Simulation summary

With GGA-PBEsol, we obtain for tetragonal NaAgO (P4/nmm) a density of 5.586 g/cm3, an average distance from each atom to its closest neighbor of 2.359 Å, a lattice parameter a of 3.733 Å, a length of lattice vector c of 6.265 Å and an average distance from the Ag site to its 4 nearest neighbors of 2.500 Å.
With GGA-PBE, we obtain for beta-Sn₃N₄ a density of 5.696 g/cm3, an average distance from each atom to its closest neighbor of 2.052 Å, a lattice parameter a of 8.940 Å, a length of lattice vector c of 3.472 Å and an average distance from the Sn site to its 4 nearest neighbors of 2.060 Å. As measured, Sn3N4 (γ, spinel, Fd-3m) has a density of 7.42 g/cm³.
Calculations on trigonal NbInC₂ (P3m1) (P3m1-type order, 38% pairs of dissimilar atoms) with GGA-PBEsol yield a density of 6.355 g/cm3, an average distance from each atom to its closest neighbor of 2.064 Å, a lattice parameter a of 3.559 Å and a length of lattice vector c of 22.08 Å.
With GGA-PBEsol, we obtain for Bi2Pd (I4/mmm) a density of 12.05 g/cm3, an average distance from each atom to its closest neighbor of 2.954 Å, a lattice parameter a of 3.364 Å, a length of lattice vector c of 12.77 Å and an average distance from the Bi site to its 14 nearest neighbors of 3.455 Å. When it is measured, the density is 11.87 g/cm³ (β, X-ray density) and a = 3.369, c = 12.98 Å (tetragonal beta phase, single crystal, X-ray diffraction).
With GGA-PBEsol, we obtain for trigonal Nb₂CN (P3m1) a density of 8.233 g/cm3, an average distance from each atom to its closest neighbor of 2.188 Å, a lattice parameter a of 3.015 Å and a length of lattice vector c of 16.28 Å.
With GGA-PBEsol, we obtain for rhombohedral BiLiCl₆ (R3̄) a density of 3.625 g/cm3, an average distance from each atom to its closest neighbor of 2.518 Å, a lattice parameter a of 6.301 Å, a length of lattice vector c of 17.13 Å and an average distance from the Cl site to its 2 nearest neighbors of 2.534 Å.
Calculations on SrSc2HfO6 (R32) with GGA-PBE yield a density of 5.783 g/cm3, an average distance from each atom to its closest neighbor of 2.052 Å, a lattice parameter a of 5.673 Å, a length of lattice vector c of 13.97 Å and an average distance from the Hf site to its 3 nearest neighbors of 1.990 Å.
With GGA-PBE, we obtain for double perovskite AgCs₂AsCl₆ a density of 3.718 g/cm3, an average distance from each atom to its closest neighbor of 2.798 Å, a lattice parameter a of 10.57 Å and an average distance from the As site to its 6 nearest neighbors of 2.536 Å.
Calculations on ilmenite CdTiO3 (R-3) with GGA-PBE yield a density of 5.681 g/cm3, an average distance from each atom to its closest neighbor of 1.965 Å, a lattice parameter a of 5.295 Å, a length of lattice vector c of 15.04 Å and an average distance from the Cd site to its 6 nearest neighbors of 2.343 Å. In the lab, it shows a density of 5.8 g/cm³ (ilmenite) and a = 5.234, c = 14.822 Å (ilmenite, powder).
With GGA-PBEsol, we obtain for orthorhombic In₂BSbAs₂ (Imm2) a density of 5.839 g/cm3, an average distance from each atom to its closest neighbor of 2.307 Å, a lattice parameter a of 4.051 Å, a unit cell dimension b of 12.10 Å, a length of lattice vector c of 5.941 Å and an average distance from the B site to its 4 nearest neighbors of 2.226 Å.
Calculations on Ag2CoMnO4 (I-4m2) with GGA-PBEsol yield a density of 7.415 g/cm3, an average distance from each atom to its closest neighbor of 1.963 Å, a lattice parameter a of 4.364 Å, a length of lattice vector c of 9.258 Å and an average distance from the Ag site to its 6 nearest neighbors of 2.401 Å.
With GGA-PBE, we obtain for β′-ZnAg (Pm3̄m) a density of 8.897 g/cm3, an average distance from each atom to its closest neighbor of 2.759 Å, a lattice parameter a of 3.186 Å and an average distance from the Ag site to its 8 nearest neighbors of 2.759 Å. As measured, ZnAg (Pm-3m) has a = 3.162 Å (CsCl type (B2)).
Calculations on tetragonal Co₂LaAs₂ (I4/mmm) with GGA-PBEsol yield a density of 8.091 g/cm3, an average distance from each atom to its closest neighbor of 2.495 Å, a lattice parameter a of 4.028 Å, a length of lattice vector c of 10.29 Å and an average distance from the La site to its 22 nearest neighbors of 3.416 Å. When it is measured, a = 4.054 Å (295 K, powder X-ray diffraction).
With GGA-PBEsol, we obtain for tetragonal CoCuAg (I4mm) (under 3 GPa) a density of 10.02 g/cm3, an average distance from each atom to its closest neighbor of 2.519 Å and an average distance from the Co site to its 14 nearest neighbors of 2.746 Å.
Calculations on tetragonal Ga₂CuZr (P4/nmm) with GGA-PBEsol yield a density of 7.583 g/cm3, an average distance from each atom to its closest neighbor of 2.664 Å, a lattice parameter a of 3.913 Å, a length of lattice vector c of 8.414 Å and a d_avg (Ga site to first-shell neighbours) of 2.766 Å.
Calculations on tetragonal ordered CdS₀.₅Se₀.₅ (P4/nmm) with r2SCAN+rVV10 yield a density of 6.536 g/cm3, an average distance from each atom to its closest neighbor of 2.704 Å, a lattice parameter a of 3.927 Å, a length of lattice vector c of 11.07 Å and an average distance from the Cd site to its 3 nearest neighbors of 2.748 Å.